Experiment gives MnF2 (P42/mnm) a band gap of 9.0 eV (rutile). At the hybrid DFT (HSE06) level, rutile-type MnF₂ shows a theoretical band gap of 4.8 eV. At the DD-r2SCANH with spin-orbit coupling level, SnPbO₂ in Pmma shows a minimum direct energy gap less the fundamental gap with the dielectric-dependent hybrid DD-r²SCANH of 0.00 eV. At the r2SCAN+rVV10 level, GeSb₂Te₄ in R3m shows a theoretical minimum direct energy gap of 0.25 eV. According to r2SCAN+D4, LiGaTe2 in P-42c has a mass per unit volume of 4.70 g/cm³ and a signed distance to the hull of all other phases (positive above) of 15 meV/atom. At the r2SCAN+U level, Al₂CeLaO₆ in R32 shows a theoretical minimum direct energy gap of 2.00 eV. According to DFT (r2SCAN), FeH₃ in Pm3̄m has a theoretical band gap of 0.0 eV. In experiments on ZrCuKF7 (Cmcm), the volume is 13.39 Å³/atom (diffraction). At the DFT (r2SCAN) level, ZrCuKF₇ in Cmcm shows an average volume per atom of 13 Å^3/atom. At the PBEsol+U+V level, FeBF₅ in C2/c shows a d-state share of the valence band edge calculated with PBEsol+U+V of 90 %, a mean U_LR of 6.81 eV and an average intersite interaction V with the ligands from linear-response theory of 1.18 eV. According to r2SCAN+rVV10, CaMn2Cl6 in C2/m has a largest atomic magnetic moment of 4.45 μB, a magnetic polarization J of 0.00 T and an energy by which FM order is favored over the best competing order of -1 meV per magnetic atom. At the DFT (r2SCAN) level, YLiSiO₄ in Cmcm shows a mass per unit volume of 3.79 g/cm³, a signed distance to the hull of all other phases (positive above) of 65 meV/atom and an E_coh of 6.31 eV/atom. According to r2SCAN+U+rVV10, cubic perovskite NiKF₃ has a formation enthalpy of -2.7 eV/atom. According to r2SCAN+rVV10, Sr₂Ba₂As₂Te in P6₃/mmc has a mass per unit volume of 4.48 g/cm³ and an E_coh of 3.95 eV/atom. Experiment gives Fe2LuO4 (R-3m) a net moment of 0.414 μB/atom (a saturated moment, from the magnetisation). According to r2SCAN+U+rVV10, Fe₂LuO₄ in P2/m has a largest atomic magnetic moment of 3.83 μB, a magnetic polarization J of 0.00 T and an energy by which FM order is favored over the best competing order of -80 meV per magnetic atom. According to DFT (r2SCAN), Bi₂CsF₇ in Fm3̄m has a magnetization M of 0.0 μB/atom. At the r2SCAN+rVV10 level, CoSr₂O₂Cl₂ in I4/mmm shows a largest atomic magnetic moment of 2.39 μB, a magnetic polarization J of 0.00 T and an energy by which FM order is favored over the best competing order of -113 meV per magnetic atom. At the r2SCANh level, Li2ZnAl2S5 in P21 shows a theoretical band gap of 4.7 eV. According to r2SCAN+rVV10, Ni₂Te in P4/nmm has a mass per unit volume of 8.92 g/cm³, a signed distance to the hull of all other phases (positive above) of 97 meV/atom, an E_coh of 4.15 eV/atom and a density of states at the Fermi level of 0.78 per eV per atom. At the DFT-PBE level, Al₃Rh in Pm3̄n shows a mass per unit volume of 5.15 g/cm³, a signed distance to the hull of all other phases (positive above) of 65 meV/atom, an E_coh of 4.59 eV/atom and a density of states at the Fermi level of 0.18 per eV per atom. According to r2SCAN+U+rVV10, Co2TiCl7 in P2/c (remark: the magnetic order is undecided) has a magnetization M of 0.3 μB/atom. According to r2SCAN+rVV10, TaMn₂As₂F₃ in C2 has a formation enthalpy of -1.6 eV/atom. At the DFT (r2SCAN) level, ReOsCl₆ in P3̄1m shows a mass per unit volume of 4.86 g/cm³, a signed distance to the hull of all other phases (positive above) of 124 meV/atom, an E_coh of 3.54 eV/atom and a density of states at the Fermi level of 0.31 per eV per atom. At the DFT (r2SCAN) level, Cd₂SeS in Pmc2₁ shows an average volume per atom of 27 Å^3/atom. In experiments on FeMnO3 (bixbyite, Ia-3), the density is 4.945 g/cm³. At the r2SCAN+U+rVV10 level, FeMnO₃ in P1̄ shows a mass per unit volume of 5.21 g/cm³ and a signed distance to the hull of all other phases (positive above) of 18 meV/atom. At the DFT (r2SCAN) level, BiTl in Pm3̄m shows a mass per unit volume of 11.13 g/cm³, a signed distance to the hull of all other phases (positive above) of 145 meV/atom, an E_coh of 2.06 eV/atom and a density of states at the Fermi level of 0.58 per eV per atom. At the DFT (r2SCAN) level, Al₂Na₂As₂O in P6̄m2 (no spin) shows a mass per unit volume of 3.25 g/cm³ and an E_coh of 3.79 eV/atom. According to hybrid DFT (HSE06), Li5AgAs2 in P-6m2 has a theoretical minimum direct energy gap of 0.78 eV. According to PBEsol+DMFT at 600 K, paramagnetic, MnCa₂Te₃ in P3̄m1 (double counting: following, kelvin: 600) has a DMFT-calculated electronic gap of the paramagnet of 1.9 eV, a maximum single-axis long-lived local moment of the paramagnetic phase from DMFT of 4.8 μB and a largest equal-time local moment ⟨m_z²⟩^(1/2) from dynamical mean-field theory (DMFT) of 4.85 μB. According to DFT (r2SCAN), CrMnSe₂ in Pnnm (remark: the magnetic order is undecided) has a magnetization M of 0.2 μB/atom. At the PBE0 level, K2NiF4-type ZnK₂F₄ shows a magnetization M of 0.0 μB/atom. At the r2SCAN+U level, huntite-type GdFe₃B₄O₁₂ shows a degree of spin polarisation of a current flowing in the best direction of 0.0 %, a max. AM spin splitting of 0.00 eV and an average altermagnetic spin splitting of 0.000 eV. According to r2SCAN+rVV10, SnMnMg in P4/nmm has an average volume per atom of 21 Å^3/atom. According to hybrid DFT (HSE06), Sr₂BaBN₃ in P4/mmm has a theoretical band gap of 0.8 eV.